aqueous equilibrium [Bi(H2O)8]³⁺ ⇌ [Bi(OH)(H2O)5]²⁺ + 2 H2O + H⁺
functional: r2SCAN-D4/SMD//B3LYP-D4 with 12 explicit outer waters
remark: the same calculation in ωB97M-V/SMD missed its lab check; the method's mean absolute error on like measurements is 2.6 log units
−log K_a at 25 °C: 1.6

Si₄₀O₄₀N₁₈C₁₀H₁₄ model of amorphous SiOCN with 11 at.% hydrogen, one Xe atom
functional: r2SCAN on r2SCAN+rVV10 geometries
remark: not checked against measurements; the glass is a bond-switching model
overall permeation barrier along the optimal minimum-energy path (MEP) through the glass, referenced to the isolated gas species (5-cell median): 2.78 eV
migration barrier from the lowest-energy site to the highest saddle point on the most favorable path through the glass, median across 5 simulation cells: 2.79 eV

4H-silicon carbide, carbon vacancy (V_C), at a cubic (k) C lattice site, total spin moment 1 μB in the -1 charge state and 0 μB in the -2 charge state
functional: HISS
remark: one charge is never the lowest (negative U); this level is far from its measurements; such values missed their lab check
spectral width of the emission at T = 0 K (h⁺ capture, initial q = -2): 0.37 eV

WTe2 in Pmn21, r2SCAN structure, axes a < b < c
functional: r2SCAN+SOC + Boltzmann transport with a constant mean free path
remark: the same calculation in r2SCAN missed its lab check; without dispersion, so weakly bound layers or chains may lie too far apart; its Fermi surface is small, so slight doping could change this greatly; so anisotropic that a polycrystal's value can lie far from the mean
1/(e·abs(mean R_H)) at 295 K: 0.0684 ×10²² cm⁻³
295 K Hall mobility per nm of MFP: 2.94 cm² V⁻¹ s⁻¹

monoclinic zirconia in P2₁/c, bismuth substitutional on zirconium (Bi_Zr), most favourable atomic arrangement for each defect charge
functional: r²SCAN
remark: not checked against measurements
ε(+1/−1) − E_v: 1.34 eV
pressure coefficient of the energy separation from the VBM up to the (+1/-1) level: 30 meV/GPa
linear pressure coefficient of E_CBM − ε(+1/-1): -30 meV/GPa

a 5-atom Au cluster on Cu(111), lowest form found, unreacted with the surface
functional: r2SCAN+rVV10
remark: this method missed its lab check; a larger cell may hold a lower, longer shape
energy gain per atom on clustering of isolated adatoms (positive if clustering is favorable): 0.18 eV
energy to remove one atom from the cluster as an isolated adatom: 0.31 eV
energy per atom relative to the bulk metal: 0.18 eV
mean adsorption energy per atom relative to free atoms (positive = exothermic): 3.64 eV
dissociation energy into adsorbed 3-atom and 2-atom clusters: 0.41 eV

methylated amorphous SiO₂ with 2.8 Si-CH₃/nm² and 1.4 OH/nm² (model of SiOCH), reaction O-H* + SiH2I2 → O-SiH2I* + HI at a full inhibitor layer of (dimethylamino)trimethylsilane (bound by SiMe3(NMe2) + H* → SiC3H9* + C2H7N; 0.7 per nm²), A = 1.45 nm² per cell
functional: optB88-vdW//r2SCAN+rVV10
remark: not checked against measurements; one patch of a glass that a learned potential made; the slab may have a lower form
transition-state level, with the zero of energy at the separated reactants: 0.65 eV
E_a from the adsorbed state: 1.38 eV
shift of the transition-state energy by the inhibitor, inhibited less uninhibited surface, each at its best site: 0.50 eV
reaction energy with the products still adsorbed, referenced to the separated reactants: -0.37 eV
ΔE_r for non-interacting reactants going to non-interacting products: -0.04 eV

SiH₄ on N(CH₃)₂-covered C54 TiSi₂(111) (Si-terminated, initially 3.7 N(CH₃)₂/nm²), in-plane cell area 1.36 nm²
functional: rev-vdW-DF2
remark: an adsorbed state may be short-lived; it may split as it lands
net atoms-in-molecules (AIM) charge of the adsorbate: 0.00 e
Δφ on adsorption: 0.05 eV
top harmonic vibrational frequency of the adsorbed species: 2181 cm^-1

amorphous silicon nitride with excess silicon and 13 at.% incorporated H (SiN:H, simulated as Si₅₂N₅₆H₁₆), reaction Si-N + NH3 → Si-NH2 + H-N of one molecule with one Si-N bond, at one 1.75 Å bond picked for a low transition state, with the attacked Si bonded to 3 N and 1 Si, and the leaving N to 1 H and 2 Si at angles of 109° and 123° to the bond
functional: r2SCAN on r2SCAN+rVV10 geometries
remark: barely checked against measurements; the glass is a bond-switching model; probably about 0.2 eV too low, to judge by coupled cluster on molecules; the attacked bond doesn't fully break
E_TS (vs. free gas + empty glass): 0.54 eV
energy barrier relative to the most stable pre-reaction complex at the bond: 1.21 eV

*CHCHCHCHC + *O → *CHCHCCHC + *OH on Co(0001)
functional: harmonic transition-state theory on r2SCAN+rVV10//rev-vdW-DF2
remark: the same calculation in rev-vdW-DF2 missed its lab check on barriers; its magnetic state may differ from rev-vdW-DF2's
log10 of the forward rate coefficient in s⁻¹ per surface site at 200 °C, for unit coverages of the reactants: 1.9
log10 of the forward rate coefficient in s⁻¹ per surface site at 300 °C, for unit coverages of the reactants: 3.9
log10 of the forward rate coefficient in s⁻¹ per surface site at 400 °C, for unit coverages of the reactants: 5.3
log10 of the reverse rate constant in s⁻¹ at 300 °C, per site at unit coverages: 5.5

gas-phase reaction Cr(CO)5(PEt3) → Cr(CO)5 + PEt3
functional: ωB97M(2)//PBE0-D3(BJ)
remark: this method missed its lab check
bond dissociation enthalpy at 298 K: 238.6 kJ/mol

gas-phase reaction Co(iPr-fmd)3 → Co(iPr-fmd)2 + iPr-fmd, iPr-fmd: N,N'-diisopropylformamidinato
functional: PBE0-D3(BJ)
minimum Co-N distance to the leaving ligand in the reactant: 1.955 Å
longest Co-N bond length to the leaving ligand in the reactant: 1.970 Å
overall Wiberg-Mayer bond order between the leaving ligand and the rest of the complex: 0.83
q_Bader(leaving ligand) in the reactant: -0.46 e
bond snapping energy (electronic, unrelaxed fragments): 297 kJ/mol

oxygen vacancy in amorphous InGaZnO₄ (cooling rate 270 K/ps), 168-atom supercell, sample 3, E_F at the CBM, referenced to ½O₂
functional: HISS
remark: a learned potential made the glass; not checked against measurements
minimum formation energy among the sites for charge +2: 3.50 eV
minimum formation energy among the sites for charge 0: 2.32 eV

thermal ALD of Rh on Rh(111) using Rh(Me-amd)(CO)₂ and NH₃, doses: 10 Pa for 2 s then 100 Pa for 10 s, with 5 s purges, Me-amd: N,N'-dimethylacetamidinate
functional: a mean-field microkinetic model on rev-vdW-DF2 (worse than guessing on published processes)
remark: this model missed its lab check; the model has no sink for the precursor's carbon, so any that stays limits growth; self-limited growth, with solid C favoured; growth that counts as self-limited may still rise with the dose
net Rh gain per ALD cycle at a substrate temperature of 300 °C: 4.3 atoms/nm²

free-standing (110) slab of tetragonal (P42/nmc) HfO₂ with 4 cation layers, 2 adsorbed H₂O per face per 26 Å² surface unit cell, indices based on a 3.6 × 3.6 × 5.2 Å unit cell
functional: one-shot HSE06 on r2SCAN+rVV10 orbitals and geometries
remark: not checked against measurements; sensitive to the arrangement of H; the k-mesh can miss a band edge
ionisation energy I (mean of top and bottom faces): 6.63 eV
mean of the top- and bottom-surface EAs: 0.63 eV
calculated energy band gap (counting any surface states): 6.00 eV

hexagonal HfCuGa in P6₃/mmc, r2SCAN-optimized geometry
functional: PBEsol
remark: the lattice has imaginary phonons at 295 K in one or more functionals
(ρ₀λ)_a, constant mean free path: 11.4 ×10⁻¹⁶ Ω m²
ρ₀λ product along c (constant mean free path approximation): 8.46 ×10⁻¹⁶ Ω m²
ρ×λ figure of merit (constant mean free path, from the isotropic average of the conductivity tensor): 10.2 ×10⁻¹⁶ Ω m²

tetragonal YPd₅Al₂ in I4/mmm
functional: r²SCAN
lattice parameter along the a axis: 4.112 Å
c-axis lattice parameter: 14.867 Å
measured: a = 4.121, c = 14.822 Å (tetragonal ZrNi2Al5-type, powder, X-ray diffraction)

wurtzite GaN with hafnium substituted on 6.25% of cation sites and a compensating cation-vacancy concentration of 2.08% of cation sites, fully relaxed, one Ga₄₄Hf₃N₄₈ SQS, lowest unconstrained polarization switching pathway found for 48 f.u.
functional: r²SCAN
remark: not checked against measurements
barrier height for polarization switching: 100.1 meV per formula unit

wurtzite Al0.75Sc0.25N with Hf on 12.5% of the cation sites and compensating vacancies on 4.17% of the cation sites, stress-free, one quasi-random Al28Sc12Hf6N48 cell, single domain
functional: LDA
remark: not checked against measurements
elastic stiffness C11: 284 GPa
elastic stiffness C12: 168 GPa
elastic stiffness C13: 134 GPa
elastic stiffness C33: 171 GPa
elastic stiffness C44: 112 GPa

SiH(NMe2)3 adsorbed on bare bixbyite Y2O3(111), coverage 0.52 per nm², reacted: split into SiC6H18N3 (on O and Y) and H (on Y), 1 Si-H bond opened
functional: r2SCAN+rVV10
remark: not checked against measurements; other products may be lower
energy of reactive adsorption from the gas phase, negative for exothermic adsorption: -2.56 eV

monoclinic HfO2(010) between TiN(001) electrodes with 7.5 more O per nm², O atom (bonded to 2 Ti at 2.05 to 2.14 Å and 2 Hf at 2.17 to 2.18 Å; 2.1 Å into the monoclinic HfO2(010) from the electrode's outer plane) in a stack
functional: PBEsol ΔSCF on r2SCAN geometries
remark: atoms' shifts narrowly missed their lab check; one small model of the interface; the shift's zero is unsure by a few tenths of an eV
O 1s binding energy shift relative to the average in monoclinic HfO₂(010) at 3 to 5.5 Å from the metal: -0.79 eV
initial-state component of the O 1s binding-energy shift, referenced to the average peak position in m-HfO₂(010) between 3 and 5.5 Å from the metal: -0.18 eV
final-state (screening) contribution to the O 1s binding energy shift with respect to the average in monoclinic HfO₂(010) at 3–5.5 Å from the metal: -0.61 eV

InGaZnO₄ in the R3m structure with 11.1% Sb occupancy of the Zn positions (dopant density 1.4×10²¹ cm⁻³), crystal with Ga and Zn in separate layers, periodic array of neutral dopants, at the undoped r2SCAN lattice, site symmetry m
functional: r²SCAN
remark: not checked against measurements; the cell's shape limits the site symmetry
mean nearest-neighbour distance of antimony: 2.133 Å
minimum nearest-neighbour distance of Sb: 2.058 Å
max. Sb NN distance: 2.173 Å
off-centre displacement of antimony: 0.29 Å
mean undoped-host bond length at the substitution site: 1.987 Å

fluorinated β-Ga2O3(010), with 2.9 terminal F and 8.7 bridging F per nm², etch step HF(g) → F (on 1 Ga) + H (on 1 O) (HF splitting its H-F bond, starting over Ga and O), simulation cell of 1.37 nm²
functional: r2SCAN+rVV10
remark: the surface is metastable, as it has a lower form; charges from the smooth valence density
Bader charge on the reacting O in the TS: -1.29 e
Bader charge on the reacting Ga in the TS: 2.08 e
Bader charge on the reacting F in the TS: -0.73 e
Bader charge on the reacting H in the TS: 0.68 e

the gas-phase dissociative ionization e⁻ + SiF(NH2) → Si(NH2)⁺ + F + 2 e⁻
functional: PBE0-D3(BJ)//ωB97X-D3(BJ)
remark: not checked against measurements
thermochemical onset at 0 K: 13.07 eV